Ba4IrPt (space group R-3m, rhombohedral)
functional: r2SCAN
shear modulus: 6 GPa
Young's modulus: 16 GPa

MoTe2 (space group Pmn21)
functional: r²SCAN+rVV10
shear modulus: 16 GPa
Young's modulus: 42 GPa

MgO2 (space group Pbca, orthorhombic)
functional: r2SCAN
shear modulus: 89 GPa
Young's modulus: 220 GPa

Zn2Be11S12 (space group C2, monoclinic)
functional: r2SCAN
shear modulus: 50 GPa
Young's modulus: 124 GPa

PbVO3 (space group P2_1/m, monoclinic)
functional: r²SCAN+U
shear modulus: 36 GPa
Young's modulus: 88 GPa

BaPtGe (space group P213)
functional: r2SCAN
shear modulus: 25 GPa
Young's modulus: 67 GPa

NiV2O6 (space group C2/m, monoclinic)
functional: r²SCAN+U
shear modulus: 40 GPa
Young's modulus: 100 GPa

TiSnO3 (space group P-31c, trigonal)
functional: r2SCAN
shear modulus: 23 GPa
Young's modulus: 56 GPa

y-Y2Si2O7
functional: r2SCAN
shear modulus: 63 GPa
Young's modulus: 160 GPa
measured: Y2Si2O7 (C2/m): shear modulus 65 GPa; Y2Si2O7 (beta (type C), C2/m): Young's modulus 188 GPa (ceramic, 300 K, nanoindentation)

CdIn (space group I4_1/a, tetragonal)
functional: r2SCAN
shear modulus: 10 GPa
Young's modulus: 28 GPa

Ti2NiB2 (space group Cmmm, orthorhombic)
functional: r2SCAN
shear modulus: 150.4 GPa
Young's modulus: 365 GPa

orthorhombic SiS2
functional: r²SCAN+rVV10
shear modulus: 8 GPa
Young's modulus: 21 GPa

Mn3Ni2Zn (space group P4/mmm, tetragonal)
functional: r2SCAN
shear modulus: 73 GPa
Young's modulus: 185 GPa

Ge2SeS (space group Pmc2_1, orthorhombic)
functional: r2SCAN
shear modulus: 17 GPa
Young's modulus: 42 GPa

Cs3CuO3 (space group P21/c)
functional: r²SCAN+U
shear modulus: 10 GPa
Young's modulus: 27 GPa

K3Ga3Sn12Ge8 (space group Pm-3n, cubic)
functional: r2SCAN
shear modulus: 27 GPa
Young's modulus: 68 GPa

RuRh3In4 (space group Im-3m)
functional: r²SCAN+rVV10
shear modulus: 86 GPa
Young's modulus: 223 GPa

PbPo (space group P6_3/mmc, hexagonal)
functional: r²SCAN+rVV10
shear modulus: 16 GPa
Young's modulus: 43 GPa

RbGaSb4 (space group Pnma, orthorhombic)
functional: r²SCAN+rVV10
shear modulus: 18 GPa
Young's modulus: 44 GPa

Be2Ge3O8 (space group P2/m)
functional: r2SCAN
shear modulus: 136 GPa
Young's modulus: 334 GPa

Ti7Al (space group P-6m2, hexagonal)
functional: r2SCAN
shear modulus: 55 GPa
Young's modulus: 142 GPa

K2Cu3O2Cl (space group R-3m, rhombohedral)
functional: r²SCAN+rVV10
shear modulus: 11 GPa
Young's modulus: 28 GPa

LaGeAsO6 (space group P312, trigonal)
functional: r2SCAN
shear modulus: 71 GPa
Young's modulus: 187 GPa

Na3W2O7 (space group Cmc2_1, orthorhombic)
functional: r²SCAN+rVV10
shear modulus: 60 GPa
Young's modulus: 153 GPa